formula; space group; method; computed band gap Eg [eV]; measured
KAgO; I4/mmm; HSE06; 3.0; -
orthorhombic LaBS3; Pna2_1; PBE; 2.1; band gap = 3.18 eV
hexagonal InLiCs2F6; P6_3mc; HSE06; 7.7; -
ThV6Sn6; P6/mmm; r2SCAN+rVV10; 0.0; -